Calculated properties

Within PBE, Mg3ZnO4 (P-43m) (-1% biaxial strain in the (001) plane) is found to have an ε(0) of 6.7. Within PBEsol, Ti2TaMoSi4 (Pmm2, #25) (-0.75% biaxial strain in the (001) plane) is found to have a volume of 14.7 Å^3/atom. In experiments on unstrained Na3Sb (P63/mmc), the volume is 29.48 Å³/atom (diffraction). hexagonal sodium antimonide (P63/mmc, #194) (+1.5% biaxial strain in the (0001) plane) was studied in r2SCAN, where its volume equals 29.9 Å^3/atom. Within PET-OMat-S (machine-learned potential), WTiCN (R3m, #160) is found to have a formation energy per atom of -0.70 eV per atom. An isolated sheet of CuTe2Cl was studied in PBEsol, where its EA equals 4.16 eV. Ge2Bi2Se5 (Cm, #8) was studied in PBEsol, where its formation energy per atom equals -0.26 eV per atom. Within MACE-MPA-0 (machine-learned potential), VLiI2F (P2/m, #10) is found to have an ω_max(Γ) of the simulation cell of 386.9 1/cm. Ge3Si3N8 (P-6, #174) (-2% biaxial strain in the (0001) plane) was studied in PET-OMat-S (machine-learned potential), where its elastic strain energy equals 13.18 meV/atom and its average of the two in-plane principal stresses (tension taken as positive) equals -9.177 GPa. Mg2CdZn2O5 (Imm2, #44) was studied in r²SCAN+D3(BJ)-ATM, where its formation energy per atom equals -2.02 eV per atom. Within PET-OMat-S (machine-learned potential), CuCo4AlSe8 (F-43m, #216) is found to have a volume of 18.6 Å^3/atom. Within MACE-MPA-0 (machine-learned potential), SnZnTe2 (R-3m, #166) (remark: without LO-TO splitting) is found to have a highest optical phonon frequency at Γ of 125 1/cm. Measurements on ZrSiO4 (I41/amd) find a volume of 10.94 Å³/atom (diffraction). ZrSiO4 (zirconium silicate) (P2/c, #13) was studied in PBEsol, where its volume equals 11.2 Å^3/atom. TaTiSi (P3212) was studied in PET-OMat-S (machine-learned potential) (remark: without LO-TO splitting), where its highest optical phonon frequency at Γ equals 309 1/cm. Within r2SCAN, PbGeBiAs (R3m) is found to have an electronic density of states near the Fermi level (within about 0.2 eV) of 0.318 states/eV per atom and an average Fermi velocity of 10.72 10⁵ m/s. In5P3As2 (I-4m2, #119) was studied in LDA, where its volume equals 26.0 Å^3/atom. Ag4STe (R-3m) was studied in PBE, where its electronic density of states near the Fermi level (within about 0.2 eV) equals 0.126 states/eV per atom. Mg3Zn5O8 (Cm, #8) (-1.5% uniaxial strain along [100], other dimensions held) was studied in WC, where its computed E_gap equals 1.47 eV. MoVS4 (P-6m2, #187) (-2.4% biaxial strain in the (0001) plane) was studied in r2SCAN, where its electronic density of states near the Fermi level (within about 0.2 eV) equals 0.124 states/eV per atom, its spin polarisation of the electronic states near the Fermi level equals -40.72 % and its largest local spin magnetic moment μ_spin equals 0.813 μB. Experimentally, KNbO3 (Amm2) has a density of 4.62 g/cm³ (distorted perovskite) and a = 3.973 Å (orthorhombic perovskite, ceramic, 300 K, powder XRD, on the paper's own axes). Within PBEsol, KNbO3 (potassium niobate) (Amm2, #38) (started as Pm) is found to have a crystallographic density Dx of 4.665 g/cm3, a cell parameter a of 3.949 Å, a cell parameter along the b axis of 5.684 Å and a c-axis lattice parameter of 5.710 Å. BaSr2Mn2O5 (Immm, #71) was studied in r2SCAN, where its largest local spin magnetic moment μ_spin equals 3.770 μB. Cs2TiGe3O9 (P63/m, #176) (+1.5% biaxial strain in the (0001) plane, other dimensions held) was studied in PBE, where its effective mass of electrons equals 0.90 m0. TaNbO5 (P21/m, #11) was studied in PBE, where its distance from niobium to the closest atom in its first coordination shell equals 1.881 Å and its largest Nb–ligand distance in the first coordination shell equals 2.304 Å. Within HSE06+D3(BJ), Mg4As2O9 (P-3c1) (-2.4% biaxial strain in the (0001) plane) is found to have a computed minimum vertical band gap of 5.194 eV. Within PBEsol, PbGe (F-43m, #216) (on the lattice of SnGe) is found to have a K0 of 66 GPa.